Simulation summary

CoRhAl (P3m1) was studied in DFT-PBEsol, where its average volume per atom equals 12.6 Å^3/atom. Within DFT-PBEsol, Ce2GdO3 (P-3m1, no. 164) is found to have a net magnetic moment μ of 1.11 Bohr magnetons per atom. Within r2SCAN+D3(BJ), NbWMoS6 (Cm, no. 8) (-3% biaxial strain in the (010) plane) is found to have a D(E) averaged from about 0.2 eV below to about 0.2 eV above EF of 0.311 states/eV per atom, an energy relative to the unstrained structure of 16.36 meV/atom and a mean in-plane stress σ∥ (positive = tensile) of -4.904 GPa. Within DFT (r2SCAN), CoAl2 (I4/mmm) is found to have an elastic constant C13 of 121.2 GPa, an elastic constant C33 of 223.9 GPa, an elastic constant C44 of 158.5 GPa and a polycrystalline Poisson's ratio ν (Hill average) of 0.307. Within DFT-PBEsol, ZrTa7Si8 (Pmmm, no. 47) is found to have a D(E) averaged from about 0.4 eV below to about 0.4 eV above EF of 0.430 states/eV per atom. Within DFT-PBEsol, SnSi3Ge4 (R3m, no. 160) (-2.4% biaxial strain in the (10-10) plane) is found to have an average volume per atom of 22.7 Å^3/atom. Within DFT-PBEsol, NaSbO2 (P4mm) (-2% biaxial strain in the (110) plane) is found to have an energy relative to the unstrained structure of 5.425 meV/atom. AlAs was studied in LDA+SOC (remark: doubtful: it includes the strain energy of another functional's geometry), where its ΔE relative to the WZ phase equals -5.21 meV/atom. SrFePd3C (Pnma, no. 62) was studied in DFT-PBE, where its formation enthalpy equals -0.01 eV per atom. A nanosheet of Ge2BiSb3Te8 (+1.5% biaxial strain in its plane) was studied in DFT (r2SCAN), where its calculated smallest direct gap equals 0.552 eV. Within DFT-PBEsol, V2CN (P-3m1, no. 164) (-2% uniaxial strain along [0001]) is found to have a mean strain normal to the load axis of 0.593 %. Within GFN1-xTB (tight binding), SnSi7 (P3m1, no. 156) is found to have an average volume per atom of 23.0 Å^3/atom. Within DFT-PBE, Ga4Sb3P (P-43m, no. 215) (on the lattice of Ga4As3P) is found to have a ⟨dNN⟩ of 2.387 Å and an average distance from the Sb site to its 4 nearest neighbors of 2.516 Å. TiSi2O6 (C222) was studied in HSEsol, where its calculated smallest direct gap equals 6.080 eV. Within DFT (LDA), HfWO5 (I4mm, no. 107) is found to have a calculated band gap of 1.45 eV. Within PET-MAD-S 1.6 (machine-learned potential), Al5PAs2Sb2 (Cm, no. 8) (-1.2% uniaxial strain along [001]) is found to have an average volume per atom of 24.7 Å^3/atom. Cd2Zn3SeTe4 (R3m, no. 160) (at 2 GPa) was studied in DFT (r2SCAN), where its unit cell dimension a equals 4.326 Å, its cell parameter along the c axis equals 53.31 Å, its crystal density equals 5.827 g/cm3, its ⟨dNN⟩ equals 2.618 Å, its minimum first-shell distance around Cd equals 2.612 Å and its longest Cd bond length in the first coordination shell equals 2.798 Å. Ge5SnSiC5 (Pm, no. 6) (+1% uniaxial strain along [010], other dimensions held) was studied in MACE-MPA-0 (machine-learned potential), where its energy relative to the unstrained structure equals 0.767 meV/atom and its uniaxial stress (+ tensile, − compressive) equals 1.663 GPa. Within PBE+U, TaNb2VO10 (Pm, no. 6) (at 3 GPa) is found to have a harmonic mean of the directional hole effective masses of 2.189 m₀. A nanosheet of TiPtSTe3 was studied in DFT-PBE (remark: doubtful), where its E_vac − EF equals 4.41 eV. Within DFT-PBEsol, Sr2ZrSnO6 (Amm2) is found to have a formation enthalpy of -2.86 eV per atom. Zr2Br3Cl5 (P1, no. 1) was studied in hybrid DFT (HSE06), where its calculated smallest direct gap equals 4.236 eV. TaNbS5 (Amm2) (at 3 GPa) was studied in optB88-vdW, where its D(E) averaged from about 0.2 eV below to about 0.2 eV above EF equals 0.587 states/eV per atom. YSc2In3N6 (C2/m) (+0.8% uniaxial strain along [010]) was studied in DFT-PBEsol, where its unit cell dimension a equals 10.35 Å, its lattice constant b equals 4.670 Å, its cell parameter along the c axis equals 6.536 Å, its crystal density equals 6.744 g/cm3, its ⟨dNN⟩ equals 2.256 Å and its minimum first-shell distance around Y equals 2.335 Å. Experiment gives Sn (β (white), I41/amd) a density of 7290 kg/m³ (293 K). Within DFT-PBE, Sn (Pm-3m, no. 221) is found to have a crystal density of 6.743 g/cm3, a ⟨dNN⟩ of 3.081 Å, a unit cell dimension a of 3.081 Å and an average distance from the Sn site to its 3 nearest neighbors of 3.081 Å. Within PET-MAD-S 1.6 (machine-learned potential), YSc6InN8 (C2/m, no. 12) is found to have an average volume per atom of 11.9 Å^3/atom. Within DFT-PBE, Cd4HfSnO8 (P2/m, no. 10) (-1% biaxial strain in the (010) plane) is found to have a longest Cd bond length in the first coordination shell of 2.628 Å and a strain perpendicular to the (010) plane of 0.674 %. Within MACE-MPA-0 (machine-learned potential), K4CdP2 (R-3m, no. 166) (+3% uniaxial strain along [0001]) is found to have an energy relative to the unstrained structure of 3.779 meV/atom and a uniaxial stress (+ tensile, − compressive) of 1.083 GPa. Ni2Ga2N (P4/mmm, no. 123) was studied in DFT (r2SCAN), where its D(E) averaged from about 0.2 eV below to about 0.2 eV above EF equals 0.485 states/eV per atom. YAlN2 (Pmmn) was studied in MACE-MPA-0 (machine-learned potential) (remark: without LO-TO splitting), where its highest-frequency Γ mode without LO–TO splitting equals 598 cm⁻¹. In the lab, CoO (Fm-3m) shows a volume of 9.65 Å³/atom (diffraction). Within SevenNet-0 (machine-learned potential), CoO (I-4m2, no. 119) (remark: doubtful) is found to have an average volume per atom of 12.1 Å^3/atom. Within DFT (r2SCAN), SrPbZr2O6 (P4/mmm) is found to have a formation enthalpy of -3.15 eV per atom.